Simulation summary

## MoGe2 [Pnma]
SevenNet-l3i5 (machine-learned potential) results
volume: 16.1 Å³/atom
experiment: volume = 15.65 Å³/atom (diffraction)

## Y₂Si₃N₄O₃ melilite(100) slab, 7.6 Å film
PBE0@PBE results
electron affinity: 2.23 eV

## PtPdGeSi [Pmn21], (100) surface, 3.6 Å film
DFT-PBEsol results
mean distance to the nearest neighbour: 2.413 Å
distance between the film's outermost nuclei: 2.896 Å
shortest distance between two atoms: 2.372 Å

## Ag₂InN₂I(100) slab [I4̄m2, No. 119], 8.5 Å film
DFT-PBEsol results
surface energy: 0.59 J/m2

## HfSnGe2O8 [C222]
DFT-PBE results
remark: doubtful
hole mass (harmonic mean over directions): 3.287 m_e

## Cd₂Hg₂SeTe₃ [R3m, No. 160]
DFT-PBE results
formation energy: -0.32 eV/atom

## Hf₂CN [P4/mmm, No. 123]
PW91 results
calculated band gap: 0.00 eV

## 6H-SiC, Bi_Si (site 1 of 3), 1 in 24
PW91 results
remark: doubtful: it includes the strain energy of another functional's geometry
substitution energy: 6.53 eV